DFT results

TlGeAs [P-3m1, no. 164] | r²SCAN+rVV10 | second-largest principal plasma energy ħω_p as a fraction of the largest 1 | integrated solar absorptance A_sol of an optically flat surface 45 % | visible light transmittance of a film 10 nm thick 33 % | −Re(ε)/Im(ε) at a wavelength of 1064 nm 0.71 | reflectivity R(λ = 1064 nm) 70 % | 1064 nm reflectivity contrast between light polarizations 7 points
KNaNbOF5 [Pna21, no. 33] | r²SCAN | electronic part of the relative permittivity (εel) 2.12 | lowest zone-center optical phonon frequency 45 1/cm | max. Gamma-point phonon frequency (incl. LO/TO splitting) 959 1/cm | average frequency of the IR-active modes 151 1/cm
Sr4Bi3PaO12 [P-1, no. 2] | r²SCAN | elastic shear modulus 54 GPa | modulus of elasticity in tension 142 GPa
Os2AlSi2 [I4/mmm, no. 139] | vdW-DF-cx | volumetric mass density 11.53 g/cm^3 | decomposition energy ΔEd (compound minus competing phases) 100 meV atom⁻¹ | total density of states (TDOS) at EF 0.64 per eV per atom
HoOs3IrP12 [R-3, no. 148], temperature: 300 | r²SCAN | four-phonon contribution to the total scattering rate of heat-carrying phonons at room temperature (r2SCAN) 11 % | phonon mean free path at 50% cumulative lattice thermal conductivity at room temperature (BTE, r2SCAN) 14.3 nm
MgCdSi2As4 [I-4, no. 82] | r²SCAN | atomic volume 23.6 A^3/atom
Fe5O8 [P4332] | r²SCAN+U | atomic volume 11.1 A^3/atom
alpha-PbO2-type GeO2 [Pbcn], temperature: 300, grain: 20 | r²SCAN | phonon thermal conductivity κph in the direction where it is highest, from the Boltzmann equation with r2SCAN at room temperature 31.29 W/(m·K) | lattice contribution to the thermal conductivity at room temperature (directional average, single isotope per element, r2SCAN + BTE) 30.05 W/(m·K) | four-phonon scattering fraction for heat-carrying modes at room temperature from the Boltzmann transport equation with r2SCAN 1.8 % | phonon mean free path at 50% cumulative lattice thermal conductivity at room temperature (BTE, r2SCAN) 77.3 nm | BTE-calculated LTC along the a axis at room temperature using r2SCAN 30.31 W/(m·K) | lattice thermal conductivity along the b axis at room temperature (BTE, r2SCAN) 25.15 W/(m·K); vs experimental value: GeO2 (P42/mnm): thermal conductivity = 52.9 W/(m K) (film, 1100 nm, along c, 300 K, time-domain thermoreflectance)
Sn4O3F2(10-10) [R3, no. 146] | r²SCAN+rVV10 | surface energy per unit area 0.27 J m⁻²
Ag2AuSn5P6 [Cm, no. 8] | AMSET without the carriers' screening of phonons (r²SCAN's bands fitted to HSE06's, with spin-orbit coupling) | polar optical phonon (POP) fraction of intrinsic electron scattering at 900 K 92 % | AMSET n-type PF_best/PF_worst at 900 K and the optimal doping for the best axis 1.2 | maximum n-type power factor along the best axis at 900 K (AMSET) 40.5 μW/(cm K²) | σ (AMSET, ne = 10¹⁹ cm⁻³, T = 900 K) 126 S/cm | μn from AMSET at 900 K and 10¹⁹ electrons/cm³ 78 cm²/Vs
LiGa2AlAs2Te2 [Pmc21] | r²SCAN+rVV10 | ΔEf -0.59 eV/atom
LaThSc2Bi2Sb2 [R-3m, no. 166] | r²SCAN | ΔEf -1.06 eV/atom
FeTiTaO6 [P42nm, no. 102] | r²SCAN+U, with HSE06's ε∞ | low-frequency dielectric constant 56.9
Ag7Cd3Ga9Te20 [R3, no. 146] | r²SCAN+rVV10 | calculated band gap Eg 1.18 eV
KTlSe [Pmn21, no. 31] | at 0 K, r²SCAN+rVV10 | largest component of the clamped Pockels tensor 10.59 pm/V | maximum clamped electro-optic figure of merit n³r 167.6 pm/V | best-direction ratio of clamped n³r to the dielectric constant along the field 15.47 pm/V
ScCuAu [Cmcm, no. 63] | phonons alone in r²SCAN, at 300 K | r2SCAN electron mean free path at room temperature 10.1 nm
Ba2Hg(BO3)2 [Pnnm] | r²SCAN0 | total magnetic moment per atom 0.00 μB per atom
CuInSiTe4 [I-4, no. 82], temperature: 300 | r²SCAN | phonon thermal conductivity κph in the direction where it is highest, from the Boltzmann equation with r2SCAN at room temperature 4.36 W/(m·K) | lattice contribution to the thermal conductivity at room temperature (directional average, single isotope per element, r2SCAN + BTE) 4.01 W/(m·K) | four-phonon scattering fraction for heat-carrying modes at room temperature from the Boltzmann transport equation with r2SCAN 8.8 % | phonon mean free path at 50% cumulative lattice thermal conductivity at room temperature (BTE, r2SCAN) 70.9 nm | BTE-calculated LTC along the a axis at room temperature using r2SCAN 4.36 W/(m·K) | lattice thermal conductivity along the b axis at room temperature (BTE, r2SCAN) 4.36 W/(m·K)
CuAuGa2Te4 [I-4], temperature: 300 | Boltzmann equation in PET-MAD, on a structure that the potential relaxed and DFT didn't | κC/(κP + κC) at room temperature (phonon BTE, ML potential) 16.47 % | fractional four-phonon scattering rate Γ4/Γ_tot of heat-carrying phonons at room temperature from the Boltzmann transport equation (BTE) using an ML interatomic potential 26.3 % | phonon mean free path at 50% cumulative lattice thermal conductivity at room temperature (BTE, machine-learning potential) 6.6 nm | phonon thermal conductivity along a at room temperature from the BTE with MLIP force constants 0.71 W/(m·K) | MLIP-based phonon thermal conductivity in the b direction at room temperature from Boltzmann transport theory 0.71 W/(m·K) | MLIP-based BTE lattice thermal conductivity along c at room temperature 0.60 W/(m·K)
Fe2Ga2As2O9 [Pbam, no. 55] | r²SCAN+U | K0 89 GPa
Hg2GaCl5 [P2/c] | HSE | calculated smallest direct band-gap energy Eg,dir 3.95 eV | bandgap calculated with spin–orbit coupling (SOC) 3.76 eV
NiSc4N3 [P63/mmc, no. 194] | r²SCAN | volumetric mass density 4.57 g/cm^3 | decomposition energy ΔEd (compound minus competing phases) 128 meV atom⁻¹ | cohesive energy Ec 6.00 eV/atom | total density of states (TDOS) at EF 0.16 per eV per atom
germanium triphosphide (GeP3) [R-3m, no. 166] | r²SCAN+rVV10 | volumetric mass density 3.86 g/cm^3 | decomposition energy ΔEd (compound minus competing phases) 19 meV atom⁻¹ | cohesive energy Ec 3.67 eV/atom | total density of states (TDOS) at EF 0.20 per eV per atom
AsTe2 [P-3m1] | r²SCAN+D4 | total magnetic moment per atom 0.00 μB per atom